Computed values

Calculations on V$_{6}$Ge$_{2}$P [No. 189] with DFT-PBEsol yield a c$_{33}$ of 285.7 GPa, a c$_{44}$ of 89.41 GPa, a VRH Poisson's ratio of 0.307, a longitudinal sound velocity v$_{l}$ (polycrystalline) of 6.798 km s⁻¹, a transverse acoustic velocity v$_{T}$ in polycrystalline form of 3.589 km s⁻¹ and a Debye temperature Θ$_{D}$ from the average sound velocity of 506.6 K. With DFT (r2SCAN), we obtain for HfZrMn4 [F-43m] a near-Fermi-level density of states (DOS, window half-width ≈ 0.2 eV) of 0.900 states/eV per atom, a spin polarization near the Fermi level of 61.34 % and a maximum local spin moment of 1.698 μ_B. Experiment gives ScAgO2 (R-3m) at ambient pressure an optical gap of 3.8 eV (powder, diffuse reflectance). Calculations on ScAgO$_{2}$ [No. 194] (8 GPa) with WC yield a theoretical band-gap energy of 2.2 eV. Calculations on AgLiCdO2 [P3m1] with MACE-MPA-0 (machine-learned potential) yield a minimum optical phonon frequency ω$_{min}$ at the Γ point (imaginary modes negative) of 47.02 1/cm. With PET-OMat-S (machine-learned potential), we obtain for ZrSnTe [No. 129] an average volume per atom of 25 Å³/atom. With hybrid DFT (HSE06), we obtain for TiWCrC$_{3}$ [No. 156] a net magnetic moment μ of 0.4 μB/atom. Calculations on Sc$_{3}$InN$_{4}$ [No. 12] with PET-MAD-S 1.6 (machine-learned potential) yield an average volume per atom of 12 Å³/atom. With SevenNet-0 (machine-learned potential), we obtain for defect chalcopyrite manganese thiogallate (-3% (001) biaxial strain) a minimum optical phonon frequency ω$_{min}$ at the Γ point (imaginary modes negative) of 88.01 1/cm. With AM05, we obtain for YScSbAsO$_{8}$ [No. 119] an average volume per atom of 13 Å³/atom. Calculations on YWN3 [R3c] with DSH+SOC yield a theoretical band-gap energy of 2.3 eV. Calculations on Al$_{4}$BiAsSb$_{2}$ [No. 160] with hybrid DFT (HSE06) yield a theoretical band-gap energy of 0.6 eV. With TM, we obtain for RuIr3 [Pmmm] a near-Fermi-level density of states (DOS, window half-width ≈ 0.2 eV) of 0.868 states/eV per atom and a mean magnitude of the group velocity on the Fermi surface of 5.942 10⁵ m/s. Calculations on Hf$_{2}$ZrRh [No. 123] (uniaxial strain ε = -1.6% along [110]) with rVV10 yield an average volume per atom of 20 Å³/atom. With DFT (r2SCAN), we obtain for magnesium selenate [No. 82] a theoretical direct band gap of 4.919 eV. Calculations on YTi$_{2}$InC [No. 123] with WC yield a ΔH$_{f}$ of -0.5 eV/atom. Calculations on MnPbAl$_{2}$ [No. 139] with DFT (LDA) yield a near-Fermi-level density of states (DOS, window half-width ≈ 0.2 eV) of 0.484 states/eV per atom, a mean magnitude of the group velocity on the Fermi surface of 6.558 10⁵ m/s, a spin polarization near the Fermi level of -2.05 % and a maximum local spin moment of 3.365 μ_B. Calculations on MgZn4S3Se2 [R3m] (+2.4% uniaxial strain along [1-100]) with hybrid DFT (HSE06) yield a theoretical band-gap energy of 2.5 eV. With DFT (LDA), we obtain for CaAg3Ga2 [Cmmm] a near-Fermi-level density of states (DOS, window half-width ≈ 0.2 eV) of 0.332 states/eV per atom. With DFT-PBEsol, we obtain for IrBiS [No. 198] a minimum optical phonon frequency ω$_{min}$ at the Γ point (imaginary modes negative) of 80.98 1/cm, an average lattice thermal conductivity at 300 K of 17.83 W/(m K) and an orientation-averaged phonon thermal conductivity at 300 K for isotopically pure material of 17.96 W/(m K). Calculations on Ba2HfS2Se2 [I4/mmm] (+1.2% biaxial strain in the (001) plane) with rVV10+SOC yield a minimum optical phonon frequency ω$_{min}$ at the Γ point (imaginary modes negative) of 56.45 1/cm. Calculations on 3R-YCuO$_{2}$ (+2% (11$\bar{2}$0) biaxial strain) with MACE-MPA-0 (machine-learned potential) yield an average volume per atom of 16 Å³/atom. With DFT-PBEsol, we obtain for YScCuAg [No. 99] (remark: doubtful) a ρ$_{ph}$(300 K) in the ab plane of 26.71 μΩ cm. When unstrained ZnO (adamantine, P63mc) is measured, the band gap is 3.3 eV (300 K). Calculations on rock salt zinc oxide (+0.75% (110) biaxial strain) with DD-RSH-CAM yield a theoretical direct band gap of 4.485 eV. With rMS-RPBEl, we obtain for MgZnO2 [P4/nmm] (at 8 GPa) an average volume per atom of 9 Å³/atom.